Calculated properties

crystal & space group & case & experiment & theory & mean atomic volume [Å3/atom] \\
\hline
CaSi₂ (calcium disilicide) & I4₁/amd & - & CaSi2 (P-3m1): volume 22.25 Å³/atom (diffraction) & GGA-PBEsol & 20.0 \\
gray tin (tin) & - & +3% equibiaxial strain in (001) & unstrained Sn (Fd-3m): volume 34.19 Å³/atom (diffraction) & GGA-PBE & 37.9 \\
zinc-blende CdSe & F-43m & at 2 GPa & CdSe (P63mc) at ambient pressure: volume 28.05 Å³/atom (diffraction) & GGA-PBEsol & 27.1 \\
AlSb (aluminum antimonide) & - & - & volume 28.86 Å³/atom (diffraction) & DFT-LDA & 28.4 \\
zinc blende cadmium sulphide & F-43m & under an applied pressure of 4 GPa & CdS (F-43m) at ambient pressure: volume 24.81 Å³/atom (diffraction) & GGA-PBEsol & 23.4 \\
Tl₂SiF₆ (thallium(I) hexafluorosilicate) & Fm-3m & - & - & GGA-PBE & 17.7 \\
In₂GaN₃ & P-3m1 & - & - & GGA-PBEsol & 11.5 \\
B2 nickel monoaluminide & Pm-3m & - & volume 11.96 Å³/atom (diffraction) & GGA-PBEsol & 11.7 \\
InAl3P4 & R3m & - & - & GFN1-xTB (tight binding) & 22.7 \\
InCuS₂ & P3m1 & - & InCuS2 (I-42d): volume 21.04 Å³/atom (diffraction) & DFT-LDA & 18.3 \\
CoNiSi4 & P4/mmm & - & - & GFN1-xTB (tight binding) & 14.2 \\
rock salt hafnium monocarbide & - & -0.5% equibiaxial strain in (110) & - & GGA-PBEsol & 12.1 \\
2H-elemental silver & - & hcp (A3) input geometry & volume 17.81 Å³/atom (diffraction) & GGA-PBEsol & 16.7 \\
zinc blende ZnS & - & - & volume 19.78 Å³/atom (diffraction) & DFT-LDA & 18.7 \\
delafossite ScCuO2 & R-3m & - & volume 12.75 Å³/atom (diffraction) & GGA-PBEsol & 12.6 \\
LaPd₂Ge₂ & I4/mmm & - & - & PET-OMAD-S (machine-learned potential) & 18.9 \\
anti-CdCl2-type Cs2O & R-3m & at 3 GPa & Cs2O (R-3m) at ambient pressure: volume 33.10 Å³/atom (diffraction) & PET-OMAD-S (machine-learned potential) & 27.4 \\
YTiSn & P4/nmm & - & - & r2SCAN meta-GGA & 24.1 \\
gamma-titanium aluminide & P4/mmm & - & - & EAM (force field) & 16.7 \\
breithauptite (nickel antimonide) & - & - & volume 17.28 Å³/atom (diffraction) & vdW-DF2 & 20.2 \\
3C-SiC & F-43m & +0.5% biaxial strain in the (001) plane & unstrained SiC (F-43m): volume 10.35 Å³/atom (diffraction) & PBE+D3(BJ) & 10.3 \\
β-silver(I) iodide & - & - & volume 34.03 Å³/atom (diffraction) & GGA-PBEsol & 33.5 \\
B2 CaCd & - & - & - & GGA-PBEsol & 26.8 \\
Laves phase KBi₂ & - & - & - & DFT-LDA & 33.3 \\
Al (aluminum) & - & - & volume 16.60 Å³/atom (diffraction) & r2SCAN meta-GGA & 15.9 \\
K2CdCl4 & I4/mmm & - & - & r2SCAN meta-GGA & 30.1 \\
LaRhGe₃ & I4mm & - & - & PET-OMat-S (machine-learned potential) & 20.3 \\
Na₂In₂SeS₃ & Cm & - & - & GGA-PBEsol & 21.5 \\
CaO (quicklime) & - & under an applied pressure of 16 GPa & CaO (Fm-3m) at ambient pressure: volume 13.94 Å³/atom (298 K, diffraction) & PET-OMAD-S (machine-learned potential) & 12.1 \\
B2NAs & P-4m2 & - & - & GFN1-xTB (tight binding) & 9.6 \\
Ti2CGe MAX phase & P63/mmc & - & - & PET-OMat-S (machine-learned potential) & 13.4 \\
β1-NiZn & P4/mmm & - & volume 12.19 Å³/atom (diffraction) & GGA-PBEsol & 11.5 \\